First-principles data

- B3As2Sb(11-20) slab (#156), 7.0 Å film: PBEsol theoretical minimum vertical band gap 0.556 eV
- rock-salt LuSe(110) slab (#225), 9.8 Å film: PBEsol theoretical electronic band gap 0.00 eV
- Zr2HfN2 (#10): rSCAN (remark: doubtful: it includes the strain energy of another functional's geometry) heat of formation -1.67 eV atom⁻¹
- α-GeSe (Pnma), sheet, 2 layers: LDA ionisation energy 4.78 eV [observed: GeSe (orthorhombic layered, Pnma): ionisation energy = 5.48 eV (XPS)]
- ScLuLa2O6 (#6): MACE-MPA-0 (machine-learned potential) bulk elastic modulus 85 GPa
- Al5Mo (#182): EAM (force field) volume per atom 17.0 Å^3/atom [observed: volume = 15.43 Å³/atom (diffraction)]
- In4Sb3As (#215), substitutional Hg on the In site, 1 in 16: PBEsol+D3 (remark: doubtful: it includes the strain energy of another functional's geometry) energy of substitution 0.74 eV
- Ga-I(001) slab, 6.7 Å film: rSCAN (remark: doubtful: it includes the strain energy of another functional's geometry) E_surf 0.68 J/m^2 [observed: Ga (Cmce): mean surface energy = 0.767 J/m² (283 to 293 K)]
- AgLiS (Cmcm): PET-MAD-S 1.6 (machine-learned potential) (remark: doubtful: it relaxed to a cell whose proportions differ from the given one's by over 8%) heat of formation -0.75 eV atom⁻¹
- In2SeS (#186): PBE0@PBE theoretical maximum bandgap in the neighbourhood of the Fermi energy 1.919 eV, theoretical energy gap between occupied and unoccupied states 1.919 eV
- RhHfGe (#189): PET-MAD-S 1.6 (machine-learned potential) heat of formation -0.93 eV atom⁻¹
- Mo3NbSe8 (#44): r2SCAN+rVV10 (remark: doubtful: the average over energy may be far from the value at the Fermi level itself, and can even change the other way) density of states within about 0.4 eV of the Fermi energy 0.265 states/eV per atom
- Zr2SnBaO6 (#25): PBEsol volume per atom 14.5 Å^3/atom
- CdMgTe2 (P3m1), In substituting for Cd, 11.1% In: PBE cell parameter a 4.663 angstrom, lattice constant c 7.596 angstrom, avg. dopant–NN distance (4 neighbors) 2.982 angstrom, atomic volume change ΔΩ/Ω0 1.097 %
- Cr3WO8 (#65), neutral vacant Cr site (site 1 of 2), 24-atom cell: PBEsol density of states within about 0.4 eV of the Fermi energy 0.305 states/eV per atom, total magnetic moment per cell 10 μB, maximum atom-resolved spin moment 2.266 μB
- Ga3AlIn2N6 (#8): PBE0@PBE theoretical electronic band gap 2.58 eV
- NbMoO4 (#113): PBE heat of formation -2.18 eV atom⁻¹
- ScGaAlN3 (I4mm), Sn substituting for Al, under -2% of biaxial strain in the (001) plane, 1 in 5: MACE-MPA-0 (machine-learned potential) (remark: doubtful: it relaxed to a cell whose proportions differ from the given one's by over 8%) energy of substitution 3.14 eV
- AuAg3 (R-3m), (11-20) surface, 4.3 Å film: MACE-MPA-0 (machine-learned potential) E_surf 0.86 J/m^2
- Li2TaNbO6 (R3): SCAN theoretical electronic band gap 4.41 eV
- AlScY2N4(11-20) slab (#160), 8.1 Å film: LDA electron affinity χ 2.54 eV
- beta-Ga2O3(001) slab (#12), 11.3 Å film: r2SCAN+D3(BJ) (remark: doubtful: it includes the strain energy of another functional's geometry) E_surf 1.51 J/m^2
- SnSe2O6 (P21/c): PBEsol heat of formation -1.13 eV atom⁻¹
- In3PAsSb (#44): SevenNet-0 (machine-learned potential) min. optical phonon freq. at Γ (imag. as negative) 43.25 1/cm
- InAs (#119): PBEsol density of states within about 0.4 eV of the Fermi energy 0.387 states/eV per atom
- Hf2ZrWO8 (P-4m2): PET-OMat-S (machine-learned potential) volume per atom 11.1 Å^3/atom
- B19 PtMo(001) slab, 4.9 Å film: PBEsol E_surf 2.41 J/m^2
- RhRu3 (#221): PBEsol+D3(BJ)-ATM heat of formation 0.08 eV atom⁻¹
- Sc7Mg (#187), neutral vacant Sc site (site 2 of 3), 24-atom cell: r2SCAN average outward relaxation of the first-neighbor shell around the defect 0.014 angstrom, greatest distance moved by any host atom 0.103 angstrom
- rutile-type RuO2(001) slab, 7.7 Å film: optB88-vdW theoretical electronic band gap 0.00 eV [observed: bulk RuO2 (P42/mnm): band gap = 0 eV (a metal, no gap)]
- PbMgO2(100) slab (#129), 6.0 Å film: PBE+D3(BJ) ionisation energy 4.57 eV
- MoWN2 (#156): PBEsol density of states within about 0.2 eV of the Fermi energy 0.641 states/eV per atom, Fermi velocity averaged over the Fermi surface 3.686 10⁵ m/s